Computed values

Within r2SCAN+D4, Te on the Br site (Te_Br) in Tl₂O₂ClBr (space group Pmm2, #25) (1-in-4 replacement) is found to have a total spin magnetic moment of the cell of 1 μ_B and a highest spin moment of any atom of 0.627 μ_B.
A (100) slab of Au₂Zn₂In (space group P4/mbm, #127) (slab thickness = 11.7 Å) was studied in HSE, where its WF equals 4.48 eV.
Within HISS, a neutral vacant Al site (Va_Al) (site 2 of 4) in GaAl₂N₂P (space group P1, #1) (periodic cell with 24 atoms) (remark: doubtful) is found to have a total spin magnetic moment of the cell of 0.000 μ_B and a highest spin moment of any atom of 0.354 μ_B.
Within HSE, neutral P on the B site (P_B) (site 5 of 6) in B₆N₃P₂As (space group P3m1, #156) (periodic cell with 48 atoms) is found to have a N(E) within ~0.4 eV of EF of 0.082 states/eV per atom.
Within r²SCAN, Co substituting for Cu in NiCu2Al3 (space group P4/mmm) (1 in 8) is found to have a lattice parameter a of 2.894 Å, a cell length c of 8.843 Å, an average distance from the dopant site to its 8 nearest neighbors of 2.495 Å and a volume change per atom of -1.051 %.
Se on the S site (Se_S) (site 7 of 10) in Ta₃NbMoS₁₀ (space group Cm, #8) (1-in-30 replacement) was studied in r2SCAN+D3(BJ) (remark: doubtful: the average over energy may be far from the value at the Fermi level itself, and can even change the other way), where its N(E) within ~0.4 eV of EF equals 0.516 states/eV per atom.
A (010) slab of InAl₂B₂As₅ (space group Cm, #8) (slab thickness = 3.8 Å) was studied in HSE, where its surface energy equals 0.53 J/m^2.
Te on the Po site (Te_Po) in HgAl₂Po₄ (space group I4̄, #82) (1-in-20 replacement) was studied in PET-MAD-S 1.6 (machine-learned potential), where its substitutional energy equals -0.38 eV.
The (001) surface of AuAg3 (space group Cmcm) (4.7 Å film) was studied in GGA-PBEsol, where its theoretical electronic band gap equals 0.00 eV.
A (001) slab of ScSe₂ (space group C2/m, #12) (slab thickness = 10.4 Å) was studied in HSE, where its valence band maximum below the vacuum level equals 5.73 eV.
Cs₂ZnSnSe₄ (space group I4̄2m, #121) was studied in PET-OMat-S (machine-learned potential), where its cell volume per atom equals 34.1 Å^3/atom.
Within r2SCAN+D4, orthorhombic LaGaO3 (space group Pnma) is found to have a theoretical widest gap in the density of states around EF of 4.472 eV and a theoretical energy gap between occupied and unoccupied states of 4.472 eV. When it is measured, the band gap is 4.4 eV.
Within r²SCAN, Na₂GaAlO₄ (space group I4̄, #82) is found to have an electron band mass of 0.40 mₑ.
HfPt₂Cu (space group I4/mmm, #139) was studied in r2SCAN+SOC, where its N(E) within ~0.2 eV of EF equals 0.354 states/eV per atom and its mean Fermi speed equals 5.960 10⁵ m/s.
C on the N site (C_N) (site 1 of 3) in ZrNb₅N₆ (space group P6̄m2, #187) (1-in-24 replacement) was studied in GGA-PBEsol, where its N(E) within ~0.4 eV of EF equals 0.261 states/eV per atom.
Within evGW@r2SCAN, Br on the S site (Br_S) (site 2 of 3) in Li₃PS₄ (space group Pmn2₁, #31) (1-in-16 replacement) is found to have a theoretical widest gap in the density of states around EF of 2.922 eV and a theoretical energy gap between occupied and unoccupied states of 2.922 eV.
Within r²SCAN, Ta2MoSi2C5 (space group P3m1) is found to have a formation enthalpy of 0.07 eV atom⁻¹.
Within optB86b-vdW, a (010) slab of CdHgZnSe₃ (space group Cm, #8) (slab thickness = 6.3 Å) is found to have an electron affinity of 4.45 eV.
SrHfZr₂N₄ (space group R3m, #160) was studied in r²SCAN, where its lattice parameter a equals 3.284 Å and its cell length c equals 33.64 Å.
An ultrathin sheet of ZrSn₂Se₆ was studied in MS1, where its theoretical widest gap in the density of states around EF equals 0.701 eV and its theoretical energy gap between occupied and unoccupied states equals 0.701 eV.
Within HSEsol, MgCdZn3Te5 (space group Imm2) is found to have a theoretical electronic band gap of 2.01 eV.
Within optB88-vdW, Ta substituting for Nb in NbMo7 (space group R-3m) (1 in 4) is found to have a N(E) within ~0.4 eV of EF of 0.570 states/eV per atom.
Within r2SCAN+D3(BJ), an ultrathin sheet of HfTiV₂Se₈ (space group C2/m, #12) (2 layers thick) is found to have a magnetic moment of 0.20 μB/atom.
Within GGA-PBEsol, Mn2FeGa (space group F-43m) (remark: doubtful) is found to have a magnetic moment of 0.27 μB/atom. As measured, Mn2FeGa (tetragonal Heusler (D0_22-type), I4/mmm) has a saturation moment per atom of 0.1775 μB (5 K, magnetometry).